Simulation summary

hexagonal SrPd<sub>4</sub>B (P6/mmm, No. 191); r2SCAN; volume: 16.6 Å3/atom
CaRhH3 (Pm-3m); r2SCAN; volume: 9.6 Å3/atom
Mg24Pt16Zn9 (R3m); PBEsol; volume: 16.9 Å3/atom
monoclinic ZnP<sub>2</sub> (P2<sub>1</sub>/c, No. 14); r2SCAN; volume: 19.5 Å3/atom [experiment: ZnP2 (P43212): volume = 19.82 Å³/atom (diffraction)]
Mn6Fe4Ge5Si (P1); r2SCAN; volume: 13.3 Å3/atom
monoclinic Co<sub>7</sub>AuAs<sub>16</sub>O<sub>48</sub> (C2/m, No. 12); r2SCAN+U; volume: 10.1 Å3/atom
hexagonal LuZr<sub>2</sub>TaPbC<sub>3</sub> (P-6m2, No. 187); r2SCAN; volume: 15.5 Å3/atom
orthorhombic Sr<sub>7</sub>AgCu<sub>24</sub>O<sub>32</sub> (Cmmm, No. 65); r2SCAN+U; volume: 13.2 Å3/atom
Ba3Ru4Sn13 (Pm-3n); r2SCAN; volume: 25.3 Å3/atom
BiCu16Hg8Si7Te31I (Cm); HSEsol; volume: 27.7 Å3/atom
hexagonal HoAgO<sub>2</sub> (P6<sub>3</sub>/mmc, No. 194); r2SCAN; volume: 16.2 Å3/atom
rhombohedral TlRhS<sub>2</sub> (R-3m, No. 166); r2SCAN+rVV10; volume: 19.9 Å3/atom
orthorhombic Sc<sub>2</sub>Zr<sub>17</sub>Cu<sub>6</sub>Ga<sub>3</sub>Si<sub>25</sub>S<sub>4</sub> (Amm2, No. 38); r2SCAN; volume: 16.6 Å3/atom
hexagonal Ti<sub>4</sub>Au<sub>3</sub>TlC<sub>2</sub> (P-6m2, No. 187); r2SCAN+rVV10; volume: 15.1 Å3/atom
rhombohedral SrLa<sub>4</sub>O<sub>2</sub>N<sub>3</sub> (R-3m, No. 166); r2SCAN+rVV10; volume: 17.9 Å3/atom
tetragonal Ba<sub>4</sub>LaSbSe<sub>4</sub> (I4/m, No. 87); r2SCANh; volume: 36.5 Å3/atom
half-Heusler HfPtSn; r2SCAN; volume: 21.3 Å3/atom [experiment: volume = 20.94 Å³/atom (diffraction)]
triclinic AgMo<sub>2</sub>O<sub>7</sub> (P-1, No. 2); r2SCAN+U; volume: 15.4 Å3/atom
orthorhombic Hf<sub>2</sub>Si<sub>3</sub>As (Amm2, No. 38); r2SCAN; volume: 16.9 Å3/atom
monoclinic IrMo<sub>17</sub>S<sub>36</sub> (Cm, No. 8); HSE06+D3; volume: 16.7 Å3/atom
orthorhombic MnAlB (Cmcm, No. 63); r2SCAN; volume: 10.5 Å3/atom
tetragonal CaAlSi (I4<sub>1</sub>md, No. 109); r2SCAN; volume: 21.9 Å3/atom
tetragonal LaRuSi<sub>3</sub> (I4mm, No. 107); r2SCAN; volume: 18.1 Å3/atom
CaYAgHgO4 (P2/m); r2SCAN; volume: 16.7 Å3/atom
AgZn2GaTe4 (I-42m); r2SCAN+rVV10; volume: 29.1 Å3/atom
tetragonal SrIr<sub>2</sub>SiAs (P4/mmm, No. 123); r2SCAN; volume: 19.0 Å3/atom
cubic ZrPtGe (F-43m, No. 216); r2SCAN; volume: 19.6 Å3/atom [experiment: ZrPtGe (Pnma): volume = 16.91 Å³/atom (295 K, diffraction)]
Na6AlB26N26H6(BH4)3 (P3); r2SCAN+rVV10; volume: 9.8 Å3/atom
La8Bi7IO32 (P1); r2SCAN; volume: 15.0 Å3/atom
monoclinic Y<sub>4</sub>Fe<sub>2</sub>O<sub>9</sub> (P2<sub>1</sub>/c, No. 14); r2SCANh; volume: 14.0 Å3/atom
triclinic Ge<sub>3</sub>Nb<sub>8</sub>SiTe<sub>16</sub> (P-1, No. 2); r2SCAN+rVV10; volume: 26.5 Å3/atom
tetragonal FeGaBSe<sub>4</sub> (I-4, No. 82); r2SCAN; volume: 22.1 Å3/atom